- Sr2Au7Ga [P-4m2]: r2SCAN mean atomic volume 22.4 Å3/atom
- Bi2Ge3S6 [R3m]: r2SCAN+rVV10 mean atomic volume 22.9 Å3/atom
- Mo3VTa4 [Pmmm]: r2SCAN mean atomic volume 16.6 Å3/atom
- Ti6CN [C2/m]: r2SCAN mean atomic volume 14.2 Å3/atom
- CsNbBr3Cl3 [R3m]: r2SCAN+rVV10 mean atomic volume 34.9 Å3/atom
- Sc7PtBr12 [R-3]: r2SCAN+rVV10 mean atomic volume 26.6 Å3/atom
- Sr(NO2)2·H2O [P21]: r2SCAN mean atomic volume 12.4 Å3/atom
- Y2Sc3Sb2 [C2/m]: r2SCAN+rVV10 mean atomic volume 26.0 Å3/atom
- OsCuCl6 [C2/m]: r2SCAN+U+rVV10 mean atomic volume 22.8 Å3/atom
- ScTiIn [Cmcm]: r2SCAN mean atomic volume 20.9 Å3/atom
- Ce4N2Te2Se [C2/m]: r2SCAN+rVV10 mean atomic volume 25.7 Å3/atom
- ordered Rb0.75K0.25O2 [I-42m]: r2SCAN mean atomic volume 20.6 Å3/atom
- cubic Laves phase Mg2Nd: r2SCAN mean atomic volume 27.2 Å3/atom [measured: volume = 27.08 Å³/atom (diffraction)]
- IrSc2Si2 [P4/mbm]: r2SCAN mean atomic volume 16.5 Å3/atom
- Pt2IrLi [Cmmm]: r2SCAN mean atomic volume 14.1 Å3/atom
- Rb3NpSe4 [P2/c]: r2SCAN+rVV10 mean atomic volume 34.6 Å3/atom